Computed values

When cubic AuGa₂ [Fm-3m] (at 2.5 GPa) is calculated with MACE-MPA-0 (machine-learned potential) (remark: without LO-TO splitting), the maximum zone-center phonon frequency (no LO-TO splitting) is 143 cm^-1.
When B1 CsF (at 1 GPa) is calculated with GGA-PBE, the bulk modulus is 26 GPa. Measurements on CsF (Fm-3m) at ambient pressure find a bulk modulus of 25 GPa (295 K, average of room-temperature measurements in Landolt-Börnstein).